Calculated properties

LiYSe2 (#141) by DFT (PBEsol) → mean atomic volume 22.4 Å3/atom
Cs4BeP2 (#166) by BEEF-vdW → mean atomic volume 42.8 Å3/atom
chalcopyrite MgGeP2, +1% biaxial strain in the (100) plane by r2SCAN meta-GGA → mean atomic volume 22.3 Å3/atom
Mg2SeTe (#166), +1% uniaxial strain along [1-100] by DFT-LDA → mean atomic volume 22.4 Å3/atom
Cd3Ge3S2Se2Te2 (#8) by optB88-vdW → mean atomic volume 24.3 Å3/atom
Ni2Ga2Sn (#164) by DFT (PBEsol) → mean atomic volume 15.1 Å3/atom
NaYSeTe (R3m) by MS2 → mean atomic volume 28.3 Å3/atom
Ti3MoCu2 (#123) by EAM (force field) (remark: doubtful: it relaxed to a cell whose proportions differ from the given one's by over 8%) → mean atomic volume 15.4 Å3/atom
NaAg3HfSe4 (#215) by r2SCAN meta-GGA → mean atomic volume 27.9 Å3/atom
Sr4GeSeI2 (#10) by PET-OMat-S (machine-learned potential) → mean atomic volume 37.5 Å3/atom
Sc2GaAl2N5 (#160) by r²SCAN0 → mean atomic volume 9.6 Å3/atom
YLaSi2 (#26) by SOGGA → mean atomic volume 22.8 Å3/atom
HfPtS4 (#164), -2% biaxial strain in the (0001) plane by HSE06+D3 → mean atomic volume 20.2 Å3/atom
FrPdH2 (Cmcm) by PET-MAD-S 1.6 (machine-learned potential) (remark: doubtful: it relaxed to a cell whose proportions differ from the given one's by over 8%) → mean atomic volume 24.2 Å3/atom
SrNiAuZn2 (#63) by r²SCAN+rVV10 → mean atomic volume 19.0 Å3/atom
BaAuAgSnGe (#5) by HISS+SOC → mean atomic volume 24.5 Å3/atom
Rh5Al3 (#65) by r2SCAN meta-GGA → mean atomic volume 13.5 Å3/atom
Sr2HFCl2 (P-4m2) by TPSS → mean atomic volume 19.8 Å3/atom
TiAgAl (P63/mmc) by vdW-DF3-opt1 → mean atomic volume 16.3 Å3/atom
NaLiCdO2 (#156) by DFT (PBEsol) → mean atomic volume 12.4 Å3/atom
RhPt2NiAl4 (Cmmm) by r2SCAN meta-GGA → mean atomic volume 13.5 Å3/atom
BeCd2ZnTe4 (R3m), +1% biaxial strain in the (0001) plane by r2SCAN meta-GGA → mean atomic volume 30.7 Å3/atom
Sn7C (#215) by DFT (PBEsol) → mean atomic volume 29.3 Å3/atom
Y2In (P63/mmc) by r2SCAN meta-GGA → mean atomic volume 28.4 Å3/atom; vs observed: volume 28.26 Å³/atom (diffraction)